crystal; symmetry; functional; spin moment at the U site [μB]; experiment
UO; Fm-3m; HSE06+D3; 1.76; -
fluorite UO2; -; revTPSS; 1.67; ordered moment 1.8 μB (for U, neutron diffraction)
tetragonal U3Si; -; r2SCAN+rVV10; 0.51; -
USi3; Pm-3m; revPBE+D3; 0.00; -
tetragonal USi2; -; rVV10; 1.71; -
AlB2-type UB2; -; BLYP; 0.00; -
tetragonal UAs2; P4/nmm; r2SCAN+D3; 1.86; ordered moment 1.6 μB (tetragonal, for U, neutron diffraction)
UAl3; Pm-3m; r2SCAN-L; 2.31; -
cubic UN; Fm-3m; DFT-PBEsol; 0.89; ordered moment 0.75 μB (rocksalt, for U, neutron diffraction)
tetragonal UB4; P4/mbm; HSE06+D3; 1.74; -